First-principles data

tetragonal RhCuTi2 (P4/mmm) by PBEsol → DOS near E_F (about ±0.2 eV) 1.166 states/eV per atom, average Fermi velocity 2.065 10⁵ m/s, VRH shear modulus G 40.36 GPa, E_Hill 112.5 GPa, elastic stiffness c11 203.4 GPa, elastic stiffness c12 164.3 GPa
fluorite-type PtGa2 (Fm-3m), +1.12% shear strain between [110] and [001] by PBE → DOS near E_F (about ±0.2 eV) 0.419 states/eV per atom, average Fermi velocity 9.851 10⁵ m/s, E_strained − E_unstrained 0.220 meV atom⁻¹, τ_shear 0.333 GPa
body-centered cubic Na by PBEsol → DOS near E_F (about ±0.2 eV) 0.458 states/eV per atom, average Fermi velocity 10.70 10⁵ m/s, Drude plasma energy ħω_p averaged over directions 6.027 eV, (ρλ)_avg over directions 13.99 10⁻¹⁶ Ω m²; vs lab value: plasma energy 5.7 eV (Drude fit to optical data)
D022 NbPd3 (I4/mmm), +3.6% shear strain between [001] and [110] by r2SCAN → DOS near E_F (about ±0.2 eV) 0.450 states/eV per atom, average Fermi velocity 4.764 10⁵ m/s, E_strained − E_unstrained 6.981 meV atom⁻¹, τ_shear 4.072 GPa
L12 ScAl3 (Pm-3m), at 15 GPa by PBE → DOS near E_F (about ±0.2 eV) 0.273 states/eV per atom, average Fermi velocity 8.382 10⁵ m/s
alpha′-Ag3In (Pm-3m), at 5 GPa by r2SCAN+D3(BJ) (remark: doubtful) → DOS near E_F (about ±0.2 eV) 0.270 states/eV per atom
B2 RuGa (Pm-3m) by r2SCAN → DOS near E_F (about ±0.2 eV) 0.850 states/eV per atom, average Fermi velocity 4.975 10⁵ m/s, Drude plasma energy ħω_p averaged over directions 7.585 eV, (ρλ)_avg over directions 5.849 10⁻¹⁶ Ω m²
cubic RuCu2Al (F-43m) by PBEsol (remark: doubtful) → DOS near E_F (about ±0.2 eV) 0.364 states/eV per atom
Ti2CS MAX phase by LDA (VWN) → DOS near E_F (about ±0.2 eV) 0.241 states/eV per atom
hexagonal Au2PdSn (P-6m2) by PBE → DOS near E_F (about ±0.2 eV) 0.481 states/eV per atom, average Fermi velocity 6.720 10⁵ m/s
delta′-NbN by r2SCAN → DOS near E_F (about ±0.2 eV) 0.174 states/eV per atom, average Fermi velocity 4.574 10⁵ m/s, Drude plasma energy ħω_p averaged over directions 3.104 eV, ab-plane unscreened plasma frequency 2.915 eV, c-axis unscreened plasma energy 3.451 eV, (ρλ)_avg over directions 25.03 10⁻¹⁶ Ω m²; vs lab value: NbN (Fm-3m): plasma energy 9.15 eV (film, Drude-Lorentz fit to a published dielectric function), plasma energy 10.6 eV (film, ellipsometry), plasma energy 7.17 eV (film, 295 K, Drude-Lorentz fit to published optical spectra)
rock-salt ScAs (Fm-3m) by PBEsol → DOS near E_F (about ±0.2 eV) 0.139 states/eV per atom, VRH shear modulus G 57.94 GPa, E_Hill 143.9 GPa, elastic stiffness c11 214.9 GPa, elastic stiffness c12 32.11 GPa, elastic stiffness c44 42.35 GPa